{"formula": "LaScAl2", "sg": "Fm-3m", "xc": "DFT (PBEsol)", "density of states N(E) averaged over approximately EF ± 0.4 eV [states/eV per atom]": 0.502}
{"formula": "Co₃U", "sg": "C2/m", "case": "nickel at the cobalt position (site 1 of 3), 1 out of 27", "xc": "DFT (r2SCAN)", "lattice constant a [Å]": 8.204, "length of lattice vector b [Å]": 4.737, "lattice constant c [Å]": 8.397, "average nearest-neighbor distance at the 6-coordinate dopant site [Å]": 2.431, "ΔV_atom/V_atom [%]": 0.153}
{"formula": "CsNaSe", "sg": "P4/nmm", "xc": "DFT (r2SCAN)", "lattice constant a [Å]": 4.990, "lattice constant c [Å]": 8.124, "measured": "a = 4.99, c = 8.087 Å (diffraction)"}
{"formula": "C₂CuSbSc₄", "sg": "P-6m2", "xc": "HISS", "density of states N(E) averaged over approximately EF ± 0.4 eV [states/eV per atom]": 0.419}
{"formula": "Al₅Se₈", "sg": "F-43m", "case": "(001) slab, thickness t = 15.6 Å", "xc": "DFT (LDA)", "remark": "doubtful: it includes the strain energy of another functional's geometry", "surface formation energy [J/m^2]": 0.32}
{"formula": "Pb₄SSnTe₄", "sg": "Cm", "case": "(010) slab, thickness t = 9.1 Å", "xc": "DFT (LDA)", "ionization energy [eV]": 4.92}
{"formula": "Al₂Mo₃W₃", "sg": "R32", "case": "(10-10) slab, thickness t = 6.0 Å", "xc": "DFT (PBEsol)", "workfunction [eV]": 4.42}
{"formula": "K2OsBr6", "sg": "C2/m", "case": "(001) surface, 5.9 Å film", "xc": "vdW-DF-C09", "density of states N(E) averaged over approximately EF ± 0.2 eV [states/eV per atom]": 0.666, "spin polarization around the Fermi energy [%]": -99.74, "maximum local spin moment [Bohr magnetons]": 1.311}
{"formula": "chalcopyrite AgAlSe₂", "case": "germanium at the aluminum position, 1 out of 10", "xc": "DD-r2SCANH", "theoretical largest eigenvalue gap in the neighborhood of the Fermi level [eV]": 0.942, "theoretical energy gap between occupied and unoccupied states [eV]": 0.853, "cell spin magnetic moment [Bohr magnetons]": 1, "maximum local spin moment [Bohr magnetons]": 0.149, "measured": "undoped AgAlSe2 (I-42d): band gap = 2.55 eV"}
{"formula": "Mo₃Ta₃W₂", "sg": "Immm", "case": "(010) slab, thickness t = 4.5 Å", "xc": "DFT (r2SCAN)", "workfunction [eV]": 4.60}
{"formula": "Cd2HgS3", "sg": "Cmc21", "case": "(010) surface, 3.6 Å film", "xc": "hybrid DFT (HSE06)", "nearest-neighbor distance averaged over all atoms [Å]": 2.461, "film thickness t from the outermost nuclear positions [Å]": 1.732, "shortest interatomic distance d_min [Å]": 2.460}
{"formula": "CuInNbRh", "sg": "F-43m", "xc": "PET-OMat-S (machine-learned potential)", "heat of formation [eV atom⁻¹]": -0.20}
{"formula": "Co₃Zn", "sg": "R-3m", "case": "(10-10) slab, thickness t = 5.1 Å", "xc": "HSEsol", "remark": "doubtful: it includes the strain energy of another functional's geometry", "surface formation energy [J/m^2]": 2.08}
{"formula": "RhZn₇", "sg": "Fm-3m", "case": "neutral zinc vacancy (next to 2 Rh and 10 Zn), 32-atom supercell, Rh-rich conditions", "xc": "vdW-DF-cx", "remark": "doubtful: it includes the strain energy of another functional's geometry", "formation energy [eV]": 1.13}
{"formula": "CoSn", "sg": "Pm-3m", "xc": "OFR2", "total magnetic moment per atom [μB per atom]": 0.41}
{"formula": "BaIrO₆Sb", "sg": "P312", "case": "(11-20) slab, thickness t = 10.6 Å", "xc": "DFT (r2SCAN)", "total magnetic moment per atom [μB per atom]": 0.11}
{"formula": "BiHf₂NaO₆", "sg": "C2/m", "case": "vanadium at the hafnium position, 1 out of 6", "xc": "hybrid DFT (HSE06)", "substitutional energy [eV]": 1.81}
{"formula": "AuSbSr₂", "sg": "Fm-3m", "case": "(110) slab, thickness t = 8.2 Å", "xc": "hybrid DFT (HSE06)", "nearest-neighbor distance averaged over all atoms [Å]": 3.329, "film thickness t from the outermost nuclear positions [Å]": 5.668, "shortest interatomic distance d_min [Å]": 3.271}
{"formula": "Cs₃SbTe₃", "sg": "R3m", "xc": "hybrid DFT (HSE06)", "lattice constant a [Å]": 12.38, "lattice constant c [Å]": 7.801, "ρ [g cm⁻³]": 4.346, "nearest-neighbor distance averaged over all atoms [Å]": 3.225, "mean bond length at the Sb site for 3-fold coordination [Å]": 2.774}
{"formula": "C₇Hf₅Ti₂", "sg": "P-1", "case": "neutral interstitial carbon, 42-atom host supercell, chemical potentials taken from the elemental phases", "xc": "PET-MAD-S 1.6 (machine-learned potential)", "formation energy [eV]": 2.25}
{"formula": "Al₂Cu₄Ni", "sg": "Cm", "case": "(010) slab, thickness t = 8.9 Å", "xc": "SevenNet-0 (machine-learned potential)", "surface formation energy [J/m^2]": 1.51}
{"formula": "Cu₂MnPt", "sg": "P4/mmm", "xc": "DFT (PBEsol)", "lattice constant a [Å]": 3.732, "lattice constant c [Å]": 3.694}
{"formula": "Mn₃NbTi₂", "sg": "P4/mmm", "xc": "PBEsol+SOC", "density of states N(E) averaged over approximately EF ± 0.4 eV [states/eV per atom]": 1.009}
{"formula": "fergusonite GdNbO₄", "case": "(110) slab, thickness t = 14.4 Å", "xc": "DFT (r2SCAN)", "total magnetic moment per atom [μB per atom]": 1.17}
{"formula": "Ge₇Mn₂Y₃", "sg": "P2/m", "case": "neutral germanium vacancy (site 2 of 4), calculated in a cell of 24 atoms", "xc": "HISS", "density of states N(E) averaged over approximately EF ± 0.4 eV [states/eV per atom]": 0.335, "spin polarization around the Fermi energy [%]": -9.66, "cell spin magnetic moment [Bohr magnetons]": 13.99, "maximum local spin moment [Bohr magnetons]": 3.676}
{"formula": "InMg₆Sn", "sg": "P4/mmm", "case": "lead at the indium position, 1 out of 8", "xc": "hybrid DFT (HSE06)", "remark": "doubtful", "density of states N(E) averaged over approximately EF ± 0.4 eV [states/eV per atom]": 0.391}
{"formula": "AlBi₃Cs₃Ga₂H₃", "sg": "R3", "xc": "DFT (r2SCAN)", "remark": "doubtful: two programs disagree under PBEsol", "average distance from Ga to the nearest atom [Å]": 1.628}
{"formula": "Al₃La₂Pd₄Zn", "sg": "C222", "case": "germanium at the aluminum position (4-fold site), 1 out of 9", "xc": "DFT (PBEsol)", "substitutional energy [eV]": -0.28}
{"formula": "CoRh₄", "sg": "I4/mmm", "xc": "DFT (PBEsol)", "density of states N(E) averaged over approximately EF ± 0.4 eV [states/eV per atom]": 1.382, "spin polarization around the Fermi energy [%]": -3.81, "maximum local spin moment [Bohr magnetons]": 1.542}
{"formula": "InN₇Sc₆", "sg": "R-3", "case": "neutral scandium vacancy, calculated in a cell of 28 atoms", "xc": "DFT (r2SCAN)", "average nearest-neighbor outward relaxation at the defect site [Å]": 0.149, "maximum displacement of a host atom from its unrelaxed position [Å]": 0.170}
{"formula": "Ba₄ClFN₄", "sg": "C2", "xc": "hybrid DFT (HSE06)", "remark": "doubtful: it includes the strain energy of another functional's geometry", "heat of formation [eV atom⁻¹]": -1.39}
{"formula": "Au₄Ca₅In", "sg": "P4/mmm", "case": "(101) slab, thickness t = 10.5 Å", "xc": "DFT (PBEsol)", "workfunction [eV]": 3.44}